Computed values

* Al2 As4 In4 N1 Sb1 (Pm): r2SCAN volume per atom 25 Å³/atom
* GeBi2S4 (R-3m): LDA volume per atom 23 Å³/atom
* α-GaTe, +4.5% uniaxial deformation along [010]: r2SCAN+D3(BJ) volume per atom 31 Å³/atom; vs experiment: unstrained GaTe (C2/m): volume 29.94 Å³/atom (diffraction)
* Ag2 Ba2 O1 S3 (Fmmm): MACE-MPA-0 (machine-learned potential) volume per atom 24 Å³/atom
* Pt1 S4 Se2 Te2 Zr3 (P1): r2SCAN+D3(BJ) volume per atom 25 Å³/atom
* Hg3Zn3Se3STe2 (Cm): r2SCAN volume per atom 27 Å³/atom
* Br4 Cd1 I2 In1 Tl1 (C2): rev-vdW-DF2 volume per atom 37 Å³/atom
* Ba1 Rh2 Sb2 (I4/mmm): SevenNet-l3i5 (machine-learned potential) (remark: doubtful: it relaxed to a cell whose proportions differ from the given one's by over 8%) volume per atom 25 Å³/atom
* Ga2 In1 Zr1 (P4/mmm): PET-MAD-S 1.6 (machine-learned potential) volume per atom 19 Å³/atom
* As1 B1 Ga1 N1 (P6̄m2), (0001)-plane biaxial strain: +1%: rev-vdW-DF2 volume per atom 17 Å³/atom
* Bi1 Sb1 Te3 (P2/m), at a pressure of 1.5 GPa: optB88-vdW volume per atom 34 Å³/atom
* Hg1 I1 O2 Sb1 (P2₁/m): HSE06 (remark: doubtful: it relaxed to a cell whose proportions differ from the given one's by over 8%) volume per atom 26 Å³/atom
* B4P2AsSb (P-4m2): r2SCAN volume per atom 14 Å³/atom
* P1 Sb1 Si2 Ta1 V1 (P4mm): r2SCAN volume per atom 16 Å³/atom
* In1 Se1 (Pnnm): r2SCAN volume per atom 28 Å³/atom
* In1 O1 Sr3 (Pm3̄m), (001)-plane biaxial strain: -2%: HSE03 volume per atom 28 Å³/atom
* P1 Pt1 Y1 (P6̄m2): PBEsol volume per atom 19 Å³/atom
* Cd1 Se2 Zn1 (P4̄m2), (001)-plane biaxial strain: -2%: PBEsol volume per atom 25 Å³/atom
* Se1 Te7 W4 (Cm), +0.8% uniaxial deformation along [001]: r2SCAN+rVV10 volume per atom 25 Å³/atom
* Pt1 W5 (Cmmm): HSE06 volume per atom 16 Å³/atom
* Ga1 Nb1 O6 Sr2 (I4/m): PET-OMAD-S (machine-learned potential) volume per atom 12 Å³/atom
* Rb3TeF (Pm-3m): PET-OMAD-S (machine-learned potential) volume per atom 33 Å³/atom
* Ge1 Hf1 Se1 (P4/nmm): r2SCAN+SOC volume per atom 19 Å³/atom; vs experiment: volume 18.61 Å³/atom (diffraction)
* K1 S1 (P6₃/mmc): PBEsol volume per atom 29 Å³/atom